Calculated properties

PET-OMat-S (machine-learned potential) gives Ca2Pd2GaSn3 intermetallic [#8] a lowest optical phonon at the zone centre (negative if imaginary) of 58.24 cm⁻¹.

r²SCAN gives Al2 O7 Si2 [#227] (fixed Sc2Si2O7 cell) a lowest optical phonon at the zone centre (negative if imaginary) of -253.5 cm⁻¹.

GGA-PBEsol predicts that rock-salt InN [Fm-3m] (-1.6% biaxial strain in the (001) plane) has a lowest optical phonon at the zone centre (negative if imaginary) of 207.7 cm⁻¹.

PET-OMat-S+D3(BJ) (machine-learned potential) gives Cd5Hg3S8 [P3m1] a lowest optical phonon at the zone centre (negative if imaginary) of 15.88 cm⁻¹.

GGA-PBEsol predicts that KLu2NbO6 [P21/c] has a lowest optical phonon at the zone centre (negative if imaginary) of -51.90 cm⁻¹, a mean electronic relative permittivity of 4.470 and a long-wavelength refractive index (mean over directions) of 2.114.

GGA-PBEsol gives AgCd2AlTe4 [I-42m] a lowest optical phonon at the zone centre (negative if imaginary) of 32.89 cm⁻¹.

PET-OMat-S (machine-learned potential) predicts that Co4RhNi intermetallic [#187] has a lowest optical phonon at the zone centre (negative if imaginary) of 79.59 cm⁻¹.

r²SCAN gives BiSbTe [P4/nmm] a lowest optical phonon at the zone centre (negative if imaginary) of -57.51 cm⁻¹.

PET-OMat-S (machine-learned potential) gives Ru3CuAl4 intermetallic [#65] a lowest optical phonon at the zone centre (negative if imaginary) of 125.5 cm⁻¹.

PET-OMat-S (machine-learned potential) predicts that La3Ru2Ga3 [C2/m] has a lowest optical phonon at the zone centre (negative if imaginary) of 12.95 cm⁻¹.

GGA-PBEsol gives CdMnSe2 [R3m] (remark: not the ground state) a lowest optical phonon at the zone centre (negative if imaginary) of 38.39 cm⁻¹.

HSE predicts that CaIn2Pb intermetallic [#123] has a lowest optical phonon at the zone centre (negative if imaginary) of 50.56 cm⁻¹.

PET-OMat-S (machine-learned potential) predicts that CuAuBiSn2 [P3m1] has a lowest optical phonon at the zone centre (negative if imaginary) of 42.39 cm⁻¹.

PET-OMat-S (machine-learned potential) gives Y2Pt10In3Ga intermetallic [#38] a lowest optical phonon at the zone centre (negative if imaginary) of 50.50 cm⁻¹.

r2SCAN+D3(BJ) predicts that B1 H2 N1 [#96] (external pressure of 0.5 GPa) has a lowest optical phonon at the zone centre (negative if imaginary) of 54.87 cm⁻¹.

PET-OMat-S (machine-learned potential) gives NpPt [Cmcm] (+3% biaxial strain in the (001) plane, other dimensions held) a lowest optical phonon at the zone centre (negative if imaginary) of 48.13 cm⁻¹.

rVV10 predicts that C3H6Cl6Si3 [P-1] has a lowest optical phonon at the zone centre (negative if imaginary) of 39.58 cm⁻¹.

PET-OMat-S (machine-learned potential) predicts that TiCrIrZn intermetallic [#216] has a lowest optical phonon at the zone centre (negative if imaginary) of 168.8 cm⁻¹.

HSE predicts that iron selenide (Fe3Se) [#63] (remark: doubtful: the run may have ended in a false, metastable or unconverged electronic or spin state) has a lowest optical phonon at the zone centre (negative if imaginary) of -396.7 cm⁻¹.

r2SCAN+D3(BJ) gives dolomite CaMgC2O6 [R-3] a lowest optical phonon at the zone centre (negative if imaginary) of 151.8 cm⁻¹, a mean electronic relative permittivity of 2.666, a long-wavelength refractive index (mean over directions) of 1.633 and a birefringence (extraordinary less ordinary index) of -0.173. Measurements on CaMgC2O6 (R-3) find a refractive index of 1.6 (dolomite, powder, at 589 nm, average over orientations) and a size of the birefringence of 0.176 (dolomite, at 589 nm).

PET-OMAD-S (machine-learned potential) predicts that Si1 Sn1 [#164] has a lowest optical phonon at the zone centre (negative if imaginary) of 39.87 cm⁻¹.

MACE-MPA-0 (machine-learned potential) predicts that NbRhAu intermetallic [#107] has a lowest optical phonon at the zone centre (negative if imaginary) of 106.3 cm⁻¹.

rVV10 predicts that C1 O2 [#62] (external pressure of 2 GPa) has a lowest optical phonon at the zone centre (negative if imaginary) of 57.27 cm⁻¹.

GGA-PBEsol gives Ba1 Ge4 O9 [#150] (biaxial ε∥ = -0.8%, (11-20) plane) a lowest optical phonon at the zone centre (negative if imaginary) of 49.48 cm⁻¹, a mean electronic relative permittivity of 3.546 and a long-wavelength refractive index (mean over directions) of 1.883. When unstrained Ba1 Ge4 O9 (P321) is measured, the refractive index is 1.797 (at 589 nm, in the basal plane, polarizing microscope).